GGA-PBEsol gives calcium ruthenium hydride (Ca2RuH6) (Fm-3m) a B0 of 62 GPa.

In experiments on TaYBa2O6 (Fm-3m), the bulk modulus is 157 GPa (powder, synchrotron X-ray diffraction in a diamond anvil cell). GGA-PBEsol predicts that tetragonal TaYBa2O6 has a B0 of 146 GPa.

SevenNet-l3i5 (machine-learned potential) predicts that GaCdNO (Pca21) has a B0 of 132 GPa.

GGA-PBEsol predicts that intermetallic RuIrCuAl (P4mm) has a B0 of 232 GPa.

GGA-PBEsol gives CoTi2Si2 (P4/mbm) a B0 of 180 GPa.

GGA-PBEsol gives intermetallic Rh3Sn4 (R-3m) a B0 of 132 GPa.

r²SCAN gives magnesium beryllium tin arsenide (MgBeSn2As4) (I-4) a B0 of 60 GPa.

r²SCAN predicts that ordered CuAlS0.5Te1.5 (C2) has a B0 of 62 GPa.

r²SCAN predicts that Al4Te3SSe2 (Cm) has a B0 of 25 GPa.

GGA-PBEsol gives ordered Sc3Hf0.5Zr0.5O6 (Pm) a B0 of 201 GPa.

MACE-MPA-0 (machine-learned potential) gives MnRhNiGa (F-43m) (remark: doubtful: the cell is unstable against strain in DFT) a B0 of 170 GPa.

r²SCAN predicts that NaSrPb3B3N6 (R-3m) has a B0 of 81 GPa.

r²SCAN gives BaAl2Ga2O7 (P63/m) a B0 of 160 GPa.

MACE-MPA-0 (machine-learned potential) gives IrCo4Al5 (P4/mmm) a B0 of 200 GPa.

GGA-PBEsol predicts that NiYSiN (P4/nmm) has a B0 of 164 GPa.

GGA-PBEsol predicts that intermetallic CoPtCu (P4mm) has a B0 of 225 GPa.